Calculated properties

the Mg2HgZn2Se5 (11-20) surface in R3m (8.3 Å film) was studied in r2SCAN meta-GGA, where its ionization energy equals 6.01 eV.

HNiOCl in P63mc was studied in r2SCAN+rVV10, where its volume equals 12.0 Å³/atom.

Sr2P2O7 in C2/m was studied in vdW-DF-C09, where its mean electron mass equals 0.49 m_e.

The (001) surface of Au2Ag8Zn in C2/m (12.3 Å film) was studied in HSE06 hybrid DFT, where its density of states within about 0.2 eV of the Fermi level equals 0.234 states/eV per atom.

Within r2SCAN meta-GGA, SrCu2Sn in P63/mmc is found to have an elastic constant C33 of 83.88 GPa, an elastic constant C44 of 14.62 GPa, a Poisson's ratio (Hill average) of 0.283, a longitudinal speed of sound in a polycrystal of 3.920 km/s, a transverse speed of sound in a polycrystal of 2.157 km/s and an elastic Debye temperature of 252.3 K.

Zr4Cu3AuAlGa3 in R3m was studied in DFT-LDA (remark: doubtful: it includes the strain energy of another functional's geometry), where its energy of formation equals -0.45 eV/atom.

the SnO2 (1 0 0) surface in Pnma (9.2 Å film) was studied in HISS, where its ionization energy equals 8.65 eV. In experiments on SnO2 (rutile, P42/mnm), the ionisation energy is 8.5 eV.

The point defect Au_In (4-fold site) in In3S4 in I41/amd (1 in 12) was studied in r2SCAN meta-GGA, where its density of states within about 0.4 eV of the Fermi level equals 0.218 states/eV per atom.

Within DFT-LDA, the point defect Si_Ga in MnPdNiGa in I-4m2 (20% Si) is found to have a density of states within about 0.4 eV of the Fermi level of 0.624 states/eV per atom, a spin polarisation near the Fermi level of -26.74 %, a net spin moment of the cell of 20.17 μB and a largest spin moment on one atom of 3.379 μB.

the Tl2ZnF4 (0 0 1) surface in I4/mmm (6.9 Å film) was studied in DFT (PBEsol), where its surface energy equals 0.09 J/m2.

Within HSE06 hybrid DFT, the point defect Sn_Sb in BaLaSb in I4/mmm (1 in 10) is found to have a density of states within about 0.4 eV of the Fermi level of 0.841 states/eV per atom.

Within HSE06 hybrid DFT, the point defect Pd_Ni (3-fold site) in Ti4NbNi3Ge4 in Pm (1 in 6) is found to have a substitution energy of -0.48 eV.

Within rVV10, the point defect In_Si (site 1 of 2) in orthorhombic SiAs2 (1 in 16) is found to have a substitution energy of 0.79 eV.

Within HSE06 hybrid DFT, the point defect Ta_V⁰ in TaNb2VN4 in P-6m2 (32-atom cell, from the pure elements) (remark: doubtful: it includes the strain energy of another functional's geometry) is found to have a defect formation energy of -0.63 eV.

The point defect Se_S (site 4 of 7) in Hf3ZrS7Te in P3m1 (1 in 28) was studied in MS-B86bl, where its density of states within about 0.4 eV of the Fermi level equals 0.165 states/eV per atom.

A 2D form of GdTe3 was studied in r2SCAN meta-GGA, where its work function equals 4.97 eV.

Within r2SCAN meta-GGA, Ti3Si5C8 in R3m is found to have a mean electronic relative permittivity of 10.45 and a long-wavelength refractive index (mean over directions) of 3.232.

Within DFT (PBEsol), Sc2Pt4AlSi in Amm2 is found to have a density of states within about 0.2 eV of the Fermi level of 0.311 states/eV per atom, a shear modulus (Hill average) of 69.22 GPa, a Young's modulus (Hill average) of 183.9 GPa, a Poisson's ratio (Hill average) of 0.329, a longitudinal speed of sound in a polycrystal of 4.732 km/s and a transverse speed of sound in a polycrystal of 2.391 km/s.

the Ag2GaAl4 (11-20) surface in R-3m (7.5 Å film) was studied in r2SCAN+D3(BJ), where its work function equals 4.30 eV.

Hg2ZnTe3 in P3m1 was studied in r2SCAN meta-GGA, where its volume equals 33.1 Å³/atom.

the Pt3Au (1 1 0) surface in Pmmm (11.4 Å film) was studied in AM05, where its density of states within about 0.2 eV of the Fermi level equals 1.619 states/eV per atom.

Within r2SCAN meta-GGA, the (10-10) surface of Mg3PtAl3Ge2 in P-62m (5.8 Å film) (remark: doubtful) is found to have a work function of 4.15 eV.

AuAg4Zn4 in I4/mmm was studied in r2SCAN meta-GGA, where its density of states within about 0.2 eV of the Fermi level equals 0.265 states/eV per atom.

Within BEEF-vdW, a (10-10) surface slab of Sc3Pt2Ga3 (about 12 Å thick (on the ordered crystal's own axes), with Ni for the outermost Pt) is found to have a density of states within about 0.2 eV of the Fermi level of 0.673 states/eV per atom.

The point defect As_Se (site 1 of 3) in Ga8Se3S5 in P1 (1 in 6) was studied in HSE06+D3(BJ), where its calculated widest gap near the Fermi level equals 1.476 eV and its calculated gap between filled and empty levels equals 0.000 eV.

Within TPSS, the point defect As_O (site 4 of 5) in Bi2Se3O10 in C2/c (1 in 20) (remark: doubtful) is found to have a calculated widest gap near the Fermi level of 0.981 eV.

The point defect In_P⁰ (site 4 of 4) in InAl5P4Sb2 in P3m1 (48-atom cell) was studied in r2SCAN meta-GGA, where its mean outward shift of the defect site's first shell of neighbours equals 0.133 Å and its largest shift of a host atom equals 0.235 Å.

Within HSE06 hybrid DFT, Sn2Ge2Si3 in Cm (remark: doubtful: the run may have ended in a false, metastable or unconverged electronic or spin state) is found to have a calculated gap between filled and empty levels of 0.131 eV.

Sr2BiI in R-3m was studied in PET-MAD-S 1.6 (machine-learned potential), where its energy of formation equals -1.53 eV/atom.

Within DFT (PBEsol), the point defect Mn_W in h-WO3 in P6/mmm (16.7% Mn) is found to have a net spin moment of the cell of 1 μB and a largest spin moment on one atom of 0.965 μB.

CrCo3Rh5 in Imm2 was studied in r2SCAN meta-GGA (remark: doubtful: the cells may be in different spin or electronic states, so their differences needn't come from the stated change), where its spin polarisation near the Fermi level equals -0.38 %, its largest spin moment on one atom equals 2.276 μB and its energy of mixing from CrRh8 and CrCo8 in the I4/mmm structure equals 39.42 meV/atom.

LaCoC in P42/mmc was studied in optB86b-vdW, where its density of states within about 0.4 eV of the Fermi level equals 0.737 states/eV per atom.